Calculated properties

Formula; Symmetry; Case; Functional; Remark; Result; experiment
Nb5W; P4/mmm, #123; -; MACE-MPA-0 (machine-learned potential); -; lowest zone-center optical phonon frequency (negative if imaginary) 53.46 cm^-1; -
CrIr2; Cmcm, #63; -; SevenNet-0 (machine-learned potential); -; volume 14 Å3/atom; -
CZTSe; I-42m, #121; under +4.5% shear between [110] and [001]; r²SCAN; doubtful: the gap is so narrow that the bands may be crossed or inverted; calculated band-gap energy 0.0 eV; unstrained Cu2ZnSnSe4 (I-4): band gap = 1.0 eV
Sr2LaFe3O9; P-3m1, #164; (0001) in-plane biaxial strain of -1%; HSE; -; maximum local spin moment 3.891 Bohr magnetons; unstrained Sr2LaFe3O9 (phase not stated): ordered moment = 2.8 μB (for Fe, Fe5+ site, charge-ordered state, approximate, neutron diffraction)
ordered Hf0.5Ti0.5Te2; P2/c, #13; -; r2SCAN+D3(BJ); -; volume 29 Å3/atom; -
SnGeCSi5; P222; -; GGA-PBEsol; -; average DOS within approximately ±0.2 eV of the Fermi level 0.174 states/eV per atom; -
YSc2AlN4; Pmmm, #47; -; r²SCAN; -; hole eff. mass (directional harmonic avg.) 0.394 m_0; -
Pt2Cu3; I4/mmm, #139; -; r²SCAN; -; average DOS within approximately ±0.2 eV of the Fermi level 0.468 states/eV per atom; -
Mg3S2Se; P-4m2; -; HSE; -; calculated band-gap energy 3.9 eV; -
ICl3; P-1; at 1 GPa; LDA; -; hole eff. mass (directional harmonic avg.) 2.030 m_0; -
C5FeO5; C2/c, #15; at 3 GPa; HSE06+D3; -; calculated band-gap energy 4.7 eV; -
ordered Mg0.2Cd0.4Zn0.4O; Cm, #8; -; r2SCAN0; -; calculated band-gap energy 3.0 eV; -
ordered MgS0.25Se0.5Te0.25; C222, #21; uniaxial [001] strain of -1.6%; GGA-PBEsol; -; "energy difference ΔE with respect to the unstrained lattice 0.464 meV atom⁻¹; σ (uniaxial, tension positive) -0.330 GPa"; -
Na3NiO2; P4_2/mnm, #136; treated as non-magnetic; r²SCAN; doubtful: the average over energy may be far from the value at the Fermi level itself, and can even change the other way; average DOS within approximately ±0.4 eV of the Fermi level 0.929 states/eV per atom; -
Ga4Al2As3Bi3; P3m1, #156; in the Ga4Al2As3Sb3 lattice; PET-OMAD-S (machine-learned potential); -; K0 61 GPa; -
NiOF3; C2/m, #12; -; r2SCAN+rVV10; -; volume 12 Å3/atom; -